| crystal | symmetry | system | functional | remark | calculated bandgap energy [eV] | experimental value |
|---|---|---|---|---|---|---|
| Cd2Hg4Se3S3 | P1 | - | B1WC | - | 0.59 | - |
| Ir2 Rh1 | I4_1/amd | (001) face, d_slab = 17.2 Å | LDA | - | 0.00 | - |
| Br6 Na3 Sm1 | R-3 | - | PBEsol+SOC | - | 0.00 | - |
| Co2 Ni1 Pd6 | Fmmm | - | HSE06 | - | 0.00 | - |
| Ge1 Mo1 Pt2 Si2 | - | (010)-oriented film, ~9 Å thick, indexed on the ordered crystal's axes, outermost Si replaced by Sn | optB88-vdW | - | 0.00 | - |
| Al1 Cs1 Te2 | I4/mcm | - | r2SCAN | - | 2.38 | - |
| Ir2 La1 Mg4 | P4_2/mnm | (100) face, d_slab = 4.2 Å | r2SCAN | - | 0.00 | - |
| Hf1 Se1 Te1 | Cm | two-dimensional (2D) nanosheet, 2L | r2SCAN | doubtful: the gap is so narrow that the bands may be crossed or inverted | 0.12 | - |
| Fe1 Ga1 Hf1 Ir1 | F-43m | - | HSE03 | - | 0.94 | - |
| Ge2 Sn2 Sr1 | P-3m1 | (11-20) face, d_slab = 9.6 Å | PBEsol | - | 0.00 | - |
| PdCo2NiGe2 | P3m1 | - | PBEsol+SOC | - | 0.00 | - |
| Sr2ZrO4 | Pbam | (010) surface, 10.2 Å film | HSE06 | - | 4.21 | - |
| orthorhombic antiperovskite Ca3SiO | Pnma | - | HSE06 | - | 0.71 | band gap = 0.87 eV (powder, diffuse reflectance) |
| Ge1 Ru3 Si2 | P4/mmm | (110) face, d_slab = 8.3 Å | LDA | - | 0.00 | - |
| Hf2 Mo1 Si2 | P4/mbm | (100) face, d_slab = 13.2 Å | PBEsol | - | 0.00 | - |
| Rh3 Ti1 Zr2 | Immm | - | PBEsol | - | 0.00 | - |
| BaIn | Cmcm | (001) surface, 11.0 Å film | HSE06 | - | 0.00 | - |
| Ag1 Bi2 Cu1 In2 | F222 | - | HSEsol | - | 0.00 | - |
| Ge4 Mo2 V1 Zr3 | Amm2 | - | LDA | - | 0.00 | - |
| Fe1 Ga1 Sc4 | C2/c | (010) face, d_slab = 11.5 Å | r2SCAN | - | 0.00 | - |
| Hf1 O8 W2 | P-3m1 | - | HISS | - | 6.08 | - |
| Se1 Th1 | - | (110)-oriented film, approximately 10 Å thick, with Y on the outermost Th sites | v2-sregTM | - | 0.00 | - |
| In1 Pd2 Th2 | P4/mbm | (100) face, d_slab = 11.7 Å | HSE06 | - | 0.00 | - |
| Pd1 Ta5 | P4/mmm | (110) face, d_slab = 4.6 Å | r2SCAN | - | 0.00 | - |